Calculated properties

orthorhombic ordered CsSnCl2.5I0.5 (space group Amm2, no. 38), -1% biaxial strain in the (001) plane
functional: MACE-MPA-0 (machine-learned potential)
remark: without LO-TO splitting
maximum zone-center phonon frequency (no LO-TO splitting): 248 cm^-1

4H-copper (space group P63/mmc, no. 194)
functional: HSE06
remark: without LO-TO splitting
maximum zone-center phonon frequency (no LO-TO splitting): 226 cm^-1

hexagonal hafnium nickel germanide (Hf6NiGe2) (space group P-62m, no. 189), +1% uniaxial strain along [0001]
functional: PET-OMAD-S (machine-learned potential)
remark: without LO-TO splitting
maximum zone-center phonon frequency (no LO-TO splitting): 225 cm^-1

Ta4Mn (space group I4/m)
functional: PBEsol
remark: without LO-TO splitting
maximum zone-center phonon frequency (no LO-TO splitting): 229 cm^-1

hexagonal La2O3 (space group P-3m1), +1% uniaxial strain along [1-100]
functional: PBEsol
remark: without LO-TO splitting
maximum zone-center phonon frequency (no LO-TO splitting): 438 cm^-1
expt.: unstrained La2O3 (P-3m1): highest zone-centre phonon 408 cm⁻¹ (single crystal, Raman spectroscopy)

Nb2O5 (space group C2/m)
functional: PBEsol
remark: without LO-TO splitting
maximum zone-center phonon frequency (no LO-TO splitting): 950 cm^-1
expt.: highest zone-centre phonon 995 cm⁻¹ (N, 298 K)

Al2RuPd (space group Fm-3m), on the lattice of Hf2RuPd
functional: HSE06
remark: without LO-TO splitting
maximum zone-center phonon frequency (no LO-TO splitting): 175 cm^-1

tetragonal strontium zinc tin silicide (SrZn2SnSi) (space group I4mm, no. 107)
functional: PBEsol
remark: without LO-TO splitting
maximum zone-center phonon frequency (no LO-TO splitting): 314 cm^-1